First-principles data

C<sub>16</sub>H<sub>12</sub>NiO<sub>12</sub> (No. 2) was studied in r2SCAN+rVV10, where its dE_g/dP equals -117 meV/GPa, its calculated volumetric deformation potential of the energy gap equals 2.56 eV, its calculated rate of change of the minimum vertical gap with the natural logarithm of volume equals 2.56 eV, its logarithmic volume derivative of the magnetic moment equals -0.02 and its bulk modulus B equals 21.8 GPa.
Within r2SCAN+rVV10, Pt<sub>2</sub>TiS<sub>6</sub> (No. 12) is found to have a dE_g/dP of -72.0 meV/GPa, a calculated volumetric deformation potential of the energy gap of 2.32 eV, a calculated rate of change of the minimum vertical gap with the natural logarithm of volume of 2.32 eV and a bulk modulus B of 32.2 GPa.
Within r2SCAN, trirutile-type Al<sub>2</sub>TeO<sub>6</sub> is found to have a dE_g/dP of 43.5 meV/GPa, a calculated volumetric deformation potential of the energy gap of -9.79 eV, a calculated rate of change of the minimum vertical gap with the natural logarithm of volume of -9.79 eV and a bulk modulus B of 225 GPa.
Ge3Si2O(PO4)6 (P-31c) was studied in r2SCAN, where its dE_g/dP equals 97.8 meV/GPa, its calculated volumetric deformation potential of the energy gap equals -7.69 eV, its calculated rate of change of the minimum vertical gap with the natural logarithm of volume equals -7.69 eV and its bulk modulus B equals 78.7 GPa.
Within r2SCAN+rVV10, C<sub>5</sub>H<sub>4</sub>N<sub>2</sub>O<sub>4</sub>Zn (No. 14) is found to have a dE_g/dP of -110 meV/GPa, a calculated volumetric deformation potential of the energy gap of 3.56 eV, a calculated rate of change of the minimum vertical gap with the natural logarithm of volume of 3.55 eV and a bulk modulus B of 32.4 GPa.
Ca<sub>3</sub>Mg<sub>2</sub>V<sub>3</sub>O<sub>12</sub> (No. 142) was studied in r2SCAN+U, where its dE_g/dP equals -13.3 meV/GPa, its calculated volumetric deformation potential of the energy gap equals 1.55 eV, its calculated rate of change of the minimum vertical gap with the natural logarithm of volume equals 1.55 eV, its logarithmic volume derivative of the magnetic moment equals 0.12 and its bulk modulus B equals 117 GPa.
Mg2V2O7 (C2/m) was studied in r2SCAN, where its dE_g/dP equals 3.1 meV/GPa, its calculated volumetric deformation potential of the energy gap equals -0.34 eV and its bulk modulus B equals 111 GPa.
strontium stannate (No. 63) was studied in r2SCAN, where its dE_g/dP equals 59.5 meV/GPa, its calculated volumetric deformation potential of the energy gap equals -8.42 eV, its calculated rate of change of the minimum vertical gap with the natural logarithm of volume equals -8.54 eV and its bulk modulus B equals 142 GPa.
Sr3MoO6 (C2/m) was studied in r2SCAN, where its dE_g/dP equals 10.7 meV/GPa, its calculated volumetric deformation potential of the energy gap equals -1.19 eV, its calculated rate of change of the minimum vertical gap with the natural logarithm of volume equals -2.35 eV and its bulk modulus B equals 111 GPa.
Within r2SCAN, InAl11O17 (P63/mmc) is found to have a dE_g/dP of -3.6 meV/GPa, a calculated volumetric deformation potential of the energy gap of 0.61 eV, a calculated rate of change of the minimum vertical gap with the natural logarithm of volume of 0.53 eV and a bulk modulus B of 169 GPa.
CuGaP2Cl4 (Ccce) was studied in r2SCAN+rVV10, where its dE_g/dP equals -52.6 meV/GPa, its calculated volumetric deformation potential of the energy gap equals 0.77 eV, its calculated rate of change of the minimum vertical gap with the natural logarithm of volume equals 0.72 eV and its bulk modulus B equals 14.6 GPa.
C6H18I4N2Pb (P21/c) was studied in r2SCAN+rVV10, where its dE_g/dP equals -56.2 meV/GPa, its calculated volumetric deformation potential of the energy gap equals 0.80 eV, its calculated rate of change of the minimum vertical gap with the natural logarithm of volume equals 0.80 eV and its bulk modulus B equals 14.3 GPa.
Within r2SCAN+rVV10, C<sub>6</sub>H<sub>2</sub>N<sub>6</sub>O<sub>2</sub> (No. 14) is found to have a dE_g/dP of -7.2 meV/GPa, a calculated volumetric deformation potential of the energy gap of 0.16 eV, a calculated rate of change of the minimum vertical gap with the natural logarithm of volume of 0.14 eV and a bulk modulus B of 22.2 GPa.
Within r2SCAN+rVV10, germanium monotelluride (No. 62) is found to have a dE_g/dP of -220 meV/GPa, a calculated volumetric deformation potential of the energy gap of 4.92 eV, a calculated rate of change of the minimum vertical gap with the natural logarithm of volume of 1.64 eV and a bulk modulus B of 22.3 GPa. Experiment gives GeTe (R3m) a bulk modulus of 36.7 GPa (resonant ultrasound spectroscopy at room temperature).
Within r2SCAN+rVV10, C8H18ClLiN2O4 (Fdd2) is found to have a dE_g/dP of 70.1 meV/GPa, a calculated volumetric deformation potential of the energy gap of -0.96 eV, a calculated rate of change of the minimum vertical gap with the natural logarithm of volume of -0.93 eV and a bulk modulus B of 13.7 GPa.
Within r2SCAN+U, huntite-type cerium scandium borate is found to have a dE_g/dP of -0.1 meV/GPa, a calculated volumetric deformation potential of the energy gap of 0.02 eV, a calculated rate of change of the minimum vertical gap with the natural logarithm of volume of -0.01 eV, a logarithmic volume derivative of the magnetic moment of 0.03 and a bulk modulus B of 154 GPa.